According to PBE, DyAu2Ga intermetallic [P2_1/c, no. 14] has a density of 12.97 g/cm³ and a states at Fermi level of 0.36 per eV per atom.
According to HSE06, Ag2CaSiSe4 [I-42m, no. 121] has a computed band gap of 0.62 eV.
Experimentally, MnO (Fm-3m) has a band gap of 4.1 eV (powder, O K-edge x-ray emission and absorption). At the HSE06 level, manganese(II) oxide [F-43m, no. 216] shows a band gap by HSE06 of 1.94 eV.
According to r2SCAN+U+rVV10, KMnO2 [Cmc21] has a formation energy of -1.93 eV per atom.